DFT results

Compound; Space group; Case; Method; Remark; Result; experiment
tetragonal In4Sb3Se; I-42m, no. 121; tungsten atom occupying an antimony lattice site (W_{Sb}) (site 2 of 2), 1 of 12 replaced; r2SCAN+rVV10+SOC; doubtful: it includes the strain energy of another functional's geometry; energy of substitution 4.87 eV; -
orthorhombic Pb4SeTe3; Pmmm, no. 47; neutral lead vacancy (V_{Pb}) (site 3 of 3), 32 atoms per supercell; vdW-DF2; doubtful: the moment doesn't fit the electron count, so bands are partly filled on this k-mesh; "cell spin magnetic moment 0.992 μ_B; largest local spin magnetic moment μ_spin 0.111 μ_B"; -
monoclinic SrSnS2; P21/m, no. 11; (010) facet, film thickness 10.4 Å; optB86b-vdW; -; electron affinity (EA) 3.38 eV; -
monoclinic Sn2S3Te; C2/m, no. 12; 2D sheet, 1 monolayer; HSE06+D3; -; calculated smallest direct gap 1.349 eV; -
MgScRhPt; P-42m; -; PET-OMAD-S (machine-learned potential); -; enthalpy of formation -0.92 eV per atom; -
tetragonal Zr3Nb3C2N4; P4mm, no. 99; lead atom occupying a niobium lattice site (Pb_{Nb}) (site 1 of 3), 1 of 12 replaced; HSE06 hybrid DFT; -; electronic DOS in a window of about ±0.4 eV centered on the Fermi energy 0.278 states/eV per atom; -
trigonal Sc2Pd3Al; P-3m1, no. 164; -; PET-OMat-S (machine-learned potential); -; mean atomic volume 16.9 Å³ per atom; -
tetragonal Ni6In2N; P4/mmm, no. 123; neutral hydrogen interstitial (H_{i}), 36 atoms per supercell; HSE06 hybrid DFT; -; electronic DOS in a window of about ±0.4 eV centered on the Fermi energy 0.377 states/eV per atom; -
orthorhombic Zr2InN; Cmcm, no. 63; -; PET-OMAD-S (machine-learned potential); -; enthalpy of formation -1.21 eV per atom; -
orthorhombic MgZnTe2; Pna21, no. 33; (010) facet, film thickness 8.9 Å; HISS; -; calculated energy band gap 3.58 eV; -
tetragonal IrIn6; P4/mmm, no. 123; -; SG4; -; electronic DOS in a window of about ±0.4 eV centered on the Fermi energy 0.478 states/eV per atom; -
tetragonal V3W3N4; P4mm, no. 99; neutral nitrogen vacancy (Vac_{N}) (site 1 of 4), 40 atoms per supercell; v2-sregTM; -; electronic DOS in a window of about ±0.4 eV centered on the Fermi energy 0.508 states/eV per atom; -
monoclinic Mo2Sn2SeS7; Pm, no. 6; -; rev-vdW-DF2; -; enthalpy of formation -0.44 eV per atom; -
monoclinic GaAlCl4; P21/c, no. 14; -; HSE06 hybrid DFT; -; calculated energy band gap 5.21 eV; -
trigonal Ni2Cu4Al9; P-3m1, no. 164; silver atom occupying a nickel lattice site (Ag_{Ni}), 1 of 6 replaced; r2SCAN meta-GGA; -; electronic DOS in a window of about ±0.4 eV centered on the Fermi energy 0.221 states/eV per atom; -
Li2WO4-IV; C2/c, no. 15; (001) facet, film thickness 12.5 Å; HSE06 hybrid DFT; -; calculated energy band gap 5.45 eV; bulk Li2WO4 (R-3): optical gap = 4.1 eV (direct-transition Tauc fit, Kubelka-Munk Tauc plot)
TaNb3C2; Pmn21; -; r2SCAN+SOC; -; electronic DOS in a window of about ±0.4 eV centered on the Fermi energy 0.314 states/eV per atom; -
rhombohedral HgCrF6; R-3, no. 148; -; r2SCAN meta-GGA; -; "lattice parameter a 5.126 Å; cell parameter along the c axis 14.26 Å"; a = 5.128, c = 14.265 Å (diffraction)
tetragonal Ti3PdNi2; P4/mmm, no. 123; -; PET-OMat-S (machine-learned potential); -; bulk elastic modulus 140 GPa; -
tetragonal ZrGa2Al; I-4m2, no. 119; neutral zirconium vacancy (V_{Zr}), 36 atoms per supercell; DFT-LDA; -; electronic DOS in a window of about ±0.4 eV centered on the Fermi energy 0.344 states/eV per atom; -
rhombohedral BaPtZnIn; R3m, no. 160; (11-20) facet, film thickness 6.7 Å; HSE06 hybrid DFT; -; vacuum work function 2.84 eV; -
monoclinic Ga6AlP3As4; Cm, no. 8; titanium atom occupying a gallium lattice site (Ti_{Ga}) (site 3 of 6), 1 of 18 replaced; DFT-LDA; -; "cell spin magnetic moment 1 μ_B; largest local spin magnetic moment μ_spin 0.619 μ_B"; -
IrRhZn4Si2; -; slab cut parallel to the (11-20) plane, ~8 Å thick; HSE06 hybrid DFT; -; vacuum work function 4.90 eV; -
Cd4ZnS4Se; Imm2; (100) surface, 8.1 Å film; HISS+SOC; -; ionisation energy 6.66 eV; -
triclinic CuZn2WO6; P1, no. 1; neutral zinc vacancy (V_{Zn}) (5-fold site), 30 atoms per supercell; AM05; -; "cell spin magnetic moment 1 μ_B; largest local spin magnetic moment μ_spin 0.488 μ_B"; -
orthorhombic TlCuHfS3; Cmcm, no. 63; bismuth atom occupying a hafnium lattice site (Bi_{Hf}), 1 of 6 replaced; BEEF-vdW; doubtful: it includes the strain energy of another functional's geometry; energy of substitution 4.49 eV; -
In3P2As; Pmn21; (100) surface, 6.3 Å film; HSE06 hybrid DFT; -; ionisation energy 5.51 eV; -
TiCo2Cu; P4/mmm; neutral Co-on-Ti antisite, 32-atom cell; r2SCAN meta-GGA; doubtful; "mean radial displacement of the defect's first coordination shell (positive outward) -0.037 Å; largest atomic shift in the host crystal 0.059 Å"; -
ScSe2; -; titanium atom occupying a scandium lattice site (Ti_{Sc}) in a sheet, 1 of 12 replaced; r2SCAN+D3(BJ); doubtful: it includes the strain energy of another functional's geometry; energy of substitution 1.65 eV; -
monoclinic As2Se3; C2/m, no. 12; -; rev-vdW-DF2; -; mean atomic volume 24.0 Å³ per atom; volume = 23.13 Å³/atom (diffraction)
Ir4AgRh2; Amm2; -; HSE06 hybrid DFT; doubtful: it includes the strain energy of another functional's geometry; enthalpy of formation 0.21 eV per atom; -
tetragonal MoAl4; I4/m, no. 87; (101) facet, film thickness 12.4 Å; HSE06 hybrid DFT; -; vacuum work function 4.21 eV; -